compound	space group	theory	volume [Å³/atom]	experiment
Fe2O4B warwickite	P21/c, #14	r2SCAN+U	10.0	volume 9.83 Å³/atom (diffraction)